Computed values

At the DFT-PBEsol level, AgF₆LiPb [P312] shows a Voigt–Reuss–Hill shear modulus of 5.07 GPa, an aggregate Young's modulus Y (VRH) of 14.48 GPa, an elastic stiffness coefficient c11 of 49.97 GPa, an elastic stiffness coefficient c12 of 33.72 GPa and an elastic stiffness coefficient c13 of 22.66 GPa.
At the PET-OMAD-S (machine-learned potential) level, Ir₂RhV [P4/mmm] (+1% biaxial strain in the (110) plane) shows a cell volume per atom of 13.7 Å3/atom.
At the DFT-r2SCAN level, AlRhPdZn [F-43m] (remark: without LO-TO splitting) shows an ω_max(Γ) of 282 cm-1.
According to rVV10, GeTe₃Y [P3̄1m] has a computed direct gap E_g,dir of 0.816 eV.
At the rVV10 level, zirconium triselenide (ZrSe₃) [P2₁/m] (+3% biaxial strain in the (001) plane) shows a cell volume per atom of 25.8 Å3/atom. Measurements on unstrained ZrSe3 (P21/m) find a volume of 23.89 Å³/atom (diffraction).
At the MACE-MPA-0 (machine-learned potential) level, Au₄Mo [R3̄m] (remark: without LO-TO splitting) shows an ω_max(Γ) of 163 cm-1.
At the MS-B86bl level, Ir₂RhSc [P4/mmm] shows a cell volume per atom of 14.9 Å3/atom.
According to DFT-r2SCAN, pseudowollastonite-type strontium metasilicate (+2.4% biaxial strain in the (001) plane) (remark: without LO-TO splitting) has an ω_max(Γ) of 1139 cm-1.